DFT results

- BeGeP2 (P3m1): PET-OMAD-S (machine-learned potential) mean atomic volume 17.3 Å^3/atom
- Sr2HfZrO6 (I4/m): SevenNet-0 (machine-learned potential) mean atomic volume 14.2 Å^3/atom
- Si3Ge2Sn (P3m1), +0.5% (0001) biaxial strain: PET-MAD-S 1.6 (machine-learned potential) mean atomic volume 23.5 Å^3/atom
- MnPdF4 (Cmmm), ferromagnetic (001) sheets with alternating magnetization: PBEsol mean atomic volume 13.1 Å^3/atom
- BaAl2ZrO6 (P4/mmm): PBE mean atomic volume 10.8 Å^3/atom
- SrRuO3 (I4/mcm), +1.5% uniaxial strain along [100]: PBEsol mean atomic volume 12.0 Å^3/atom [experiment: unstrained SrRuO3 (Pnma): volume = 12.08 Å³/atom (diffraction)]
- ZrP2S6 (Fdd2), +1.2% (100) biaxial strain: PBEsol mean atomic volume 27.8 Å^3/atom
- Ga5P2As3 (R3m): PET-MAD-S 1.6 (machine-learned potential) mean atomic volume 21.7 Å^3/atom
- BaBrI (P3m1): rev-vdW-DF2 mean atomic volume 45.7 Å^3/atom
- A-type yttrium oxide (P-3m1): PBEsol mean atomic volume 13.3 Å^3/atom [experiment: Y2O3 (Ia-3): volume = 14.91 Å³/atom (diffraction)]
- alpha-beryllium oxide, uniaxial strain ∥ [0001]: +0.8%: PET-OMAD-S+D3(BJ) (machine-learned potential) mean atomic volume 6.8 Å^3/atom [experiment: unstrained BeO (P63mc): volume = 6.90 Å³/atom (diffraction)]
- InB3N4 (C2/m): rev-vdW-DF2 mean atomic volume 10.5 Å^3/atom
- Pb4SnS3Te2 (I4mm): LDA mean atomic volume 27.9 Å^3/atom
- BaSrF4 (P4/nmm), +1% (001) biaxial strain: SevenNet-0 (machine-learned potential) mean atomic volume 19.0 Å^3/atom
- sodium bismuthate (R3c): PBEsol mean atomic volume 13.3 Å^3/atom [experiment: NaBiO3 (R-3): volume = 14.31 Å³/atom (diffraction)]
- willemite-II silicon nitride, +2% (001) biaxial strain: GFN1-xTB (tight binding) mean atomic volume 10.6 Å^3/atom [experiment: unstrained Si3N4 (P63/m): volume = 10.40 Å³/atom (295 K, diffraction)]